DFT results

HSE12s predicts that Y₂VIr₃ in R3̄m has an electronic DOS in a window of about ±0.2 eV centered on the Fermi energy of 0.457 states/eV per atom.
MS-B86bl predicts that HfNiGe in P6₃mc has an electronic DOS in a window of about ±0.2 eV centered on the Fermi energy of 0.243 states/eV per atom.
AM05 predicts that MgY₂Ag in Fm3̄m has an electronic DOS in a window of about ±0.2 eV centered on the Fermi energy of 1.209 states/eV per atom and a ⟨vF⟩ of 2.543 10⁵ m/s.
HISS+SOC gives γ′-Pt₃Al (-1.6% biaxial strain in the (110) plane) an electronic DOS in a window of about ±0.2 eV centered on the Fermi energy of 0.441 states/eV per atom, a ⟨vF⟩ of 4.482 10⁵ m/s, a strain energy of 9.416 meV/atom and a mean biaxial stress (tension positive) of -6.988 GPa.
LDA predicts that Mg2HfZrCu4 in P4/mmm has an electronic DOS in a window of about ±0.2 eV centered on the Fermi energy of 0.422 states/eV per atom.
GGA-PBEsol gives Cu5Ge in R32 (+0.8% biaxial strain in the (0001) plane) an electronic DOS in a window of about ±0.2 eV centered on the Fermi energy of 0.289 states/eV per atom, a strain energy of 1.385 meV/atom and a mean biaxial stress (tension positive) of 2.171 GPa.
SCAN+rVV10 predicts that ordered Au₂AgZn₀.₅Cd₀.₅ in I4/mmm (+2% uniaxial strain along [110]) has an electronic DOS in a window of about ±0.2 eV centered on the Fermi energy of 0.279 states/eV per atom.
Experiment gives unstrained Fe3Sn (P63/mmc) an ordered moment of 2.2 μB (for Fe, saturation magnetisation). r2SCAN+rVV10 predicts that D019 Fe₃Sn in P6₃/mmc (+1% uniaxial strain along [1-100]) has an electronic DOS in a window of about ±0.2 eV centered on the Fermi energy of 0.542 states/eV per atom, a spin polarization P close to the Fermi level of -32.24 %, a largest on-site spin moment of 2.782 μB, a strain energy of 0.726 meV/atom and a uniaxial stress (+ tensile, − compressive) of 1.560 GPa.